[LAK] La3FeSn (P4mm): calculated E_g = 0.0 eV
[PET-OMAD-S (machine-learned potential)] Ge3SeTe2 (P3m1): formation energy from the elements = -0.1 eV atom⁻¹
[MACE-MPA-0 (machine-learned potential)] In2Ga3P4As (Cm), uniaxially strained by +2% along [100]: volume = 24 Å3/atom
[BEEF-vdW] Ba2RuNbO6 (P4/mmm), ordered P4/mmm structure with 33% unlike-atom pairs (remark: doubtful: it includes the strain energy of another functional's geometry): energy relative to the Fm-3m ordering = 34.69 meV atom⁻¹
[DFT (r2SCAN)] LaTeSe2O (P4/nmm), (001) biaxial strain, ε = +2.25%: strain along the (001) plane normal = -1.382 %
[DFT (r2SCAN)] calcium metastannate (P4/mbm): volume = 13 Å3/atom [measured: CaSnO3 (Pm-3m): volume = 10.97 Å³/atom (diffraction)]
[DFT-PBEsol] bismuth monotelluride (F-43m): density of states N(E) averaged over approximately E_F ± 0.4 eV = 0.795 states/eV per atom, ΔE relative to the B1 phase = 340.4 meV atom⁻¹
[LAK] CaMgO4 (R-3), ordered P-1 structure with 50% unlike-atom pairs (remark: doubtful: it includes the strain energy of another functional's geometry): formation energy from the elements = -2.0 eV atom⁻¹
[hybrid DFT (HSE06)] BaIrGa2 (P63/mmc) (remark: doubtful: it includes the strain energy of another functional's geometry): formation energy from the elements = -0.6 eV atom⁻¹
[HSEsol] KCuH3 (I4/mmm): volume = 12 Å3/atom
[r²SCANh] MnGeF4 (R-3m): net magnetic moment μ = 0.8 μB per atom
[DFT-PBEsol] SbBPAs (R3m): volume = 18 Å3/atom
[MACE-MPA-0 (machine-learned potential)] W2CoPtSi2 (R-3m) (remark: doubtful: it relaxed to a cell whose proportions differ from the given one's by over 8%): formation energy from the elements = 0.3 eV atom⁻¹
[DFT-PBEsol] Ti3Al7 (C2/m), (001) biaxial strain, ε = -3.6%: volume = 15 Å3/atom
[DFT (r2SCAN)] Pt2AuCu2Pd3 (C2/m), uniaxially strained by +1.2% along [010]: longest Pd–neighbour distance in the first coordination sphere = 2.760 Å, average transverse strain = -0.467 %
[hybrid DFT (HSE06)] InAl3As3P (Amm2), shear strain of +1.5% between the [100] and [001] directions: calculated minimum direct energy gap = 1.825 eV, median optical transition energy = 5.213 eV, E_strain = 0.870 meV atom⁻¹, shearing stress (τ) = 0.791 GPa
[DFT-PBEsol] ZnZrO3 (R3c) (remark: without LO-TO splitting): highest-frequency Γ mode without LO–TO splitting = 728 cm⁻¹
[DFT-PBEsol] AuAlO2 (R3m): reflectance R at λ = 589 nm = 19.21 %, n(589 nm) = 2.170, 589 nm extinction coefficient = 0.834, n(193 nm) = 1.857, 193 nm extinction coefficient = 0.971
[hybrid DFT (HSE06)] BaSr2Ca3O6 (C2): volume = 19 Å3/atom
[DFT-PBEsol] Li2CdGeS3Se (Cm): effective mass of electrons = 0.22 m0
[PET-OMat-S (machine-learned potential)] FeCo2Ga (P4/mmm): frequency of the lowest Γ-point optical mode (negative values denote imaginary frequencies) = 124.3 cm⁻¹
[DFT-PBEsol] La2Fe17 (R-3m), (0001) biaxial strain, ε = +1%: strain along the (0001) plane normal = -1.024 %
[DFT-PBEsol] Cs2RbIrO6 (Fm-3m) (remark: without LO-TO splitting): highest-frequency Γ mode without LO–TO splitting = 782 cm⁻¹
[DFT (LDA)] LiNbO3-type ZnGeO3 (R3c), at 4.5 GPa: volume = 9 Å3/atom
[hybrid DFT (HSE06)] TiRh4Zn2Ge (P4/mmm), ordered P4/mmm structure with 33% unlike-atom pairs: calculated E_g = 0.0 eV
[DFT-PBEsol] Mg5S4Te (I-4): formation energy from the elements = -1.3 eV atom⁻¹
[DFT (r2SCAN)] PbZn6S7 (R3m): calculated E_g = 0.7 eV
[r²SCANh] InGa6P4Sb3 (Cm): strong optical absorption onset E_onset at 10 μm⁻¹ = 2.350 eV, reflectance R at λ = 589 nm = 34.60 %, n(589 nm) = 3.836, 589 nm extinction coefficient = 0.277, n(193 nm) = 1.425, 193 nm extinction coefficient = 2.867
[DFT (r2SCAN)] Hf2Ir2Co2InSn (P-4m2): mass density = 13.59 g/cc, avg. NN distance r_NN = 2.736 Å, unit-cell parameter a = 4.595 Å, lattice parameter c = 6.326 Å, mean distance between the tin site and the 14 closest atoms = 2.990 Å
[r²SCAN+D3(BJ)] CuO2F (C2221), -2% biaxial strain in the (001) plane: density of states N(E) averaged over approximately E_F ± 0.2 eV = 0.164 states/eV per atom, E_strain = 4.504 meV atom⁻¹, mean in-plane stress (negative in compression) = -3.199 GPa
[DFT (r2SCAN)] AuAg4 (Immm): density of states N(E) averaged over approximately E_F ± 0.2 eV = 0.244 states/eV per atom
[hybrid DFT (HSE06)] Mg2Co2Sn (P4/mbm) (remark: doubtful: it relaxed to a cell whose proportions differ from the given one's by over 8%): net magnetic moment μ = 0.8 μB per atom